DFT results

Q: What does PBEsol give for L10 iron platinum (No. 123)?
A: The D(E) averaged from about 0.2 eV below to about 0.2 eV above EF is 0.638 states/eV per atom, the mean carrier speed at the Fermi energy is 5.187 10⁵ m/s, the spin polarization near EF is -34.65 % and the maximum local spin moment is 2.890 μB.
When it is measured, the ordered moment is 2.8 μB (for Fe, by neutron diffraction, on a bulk sample).

Q: What does LDA give for ZnTe (zinc telluride) (No. 216) ([001], [110] shear strain component = +6.75%)?
A: The min. optical phonon freq. at Γ (imag. as negative) is 183.6 cm-1.

Task: estimate the r2SCAN result for wurtzite cadmium oxide (remark: without LO-TO splitting).
Answer: maximum zone-center phonon frequency (no LO-TO splitting) 439 cm-1
Experiment gives CdO (rocksalt, Fm-3m) a highest zone-centre phonon of 262 cm⁻¹ (infrared measurements).

Task: estimate the PBEsol result for GaNaSi (No. 194).
Answer: volume 22 Å^3/atom

Q: What does PBEsol give for Au2PtBa3Sb3 (No. 155)?
A: The bulk modulus B0 is 56 GPa.

Task: estimate the r2SCAN result for K2WO4 (potassium tungstate) (No. 227).
Answer: volume 18 Å^3/atom
In experiments on K2WO4 (C2/m), the volume is 18.36 Å³/atom (diffraction).

Q: What does r2SCAN give for B2 iron monosilicide ((001) plane strained biaxially by +1%) (remark: doubtful)?
A: The mean carrier speed at the Fermi energy is 1.564 10⁵ m/s.

Task: estimate the PBEsol result for IrMo3 (No. 223).
Answer: VRH Poisson's ratio 0.328, isotropic aggregate VP 5.932 km/s, transverse elastic wave velocity in the polycrystal 3.000 km/s and Debye temperature from elastic constants 405.6 K
In experiments on IrMo3 (Pm-3n), the Debye temperature is 452 K (calorimetric, specific heat).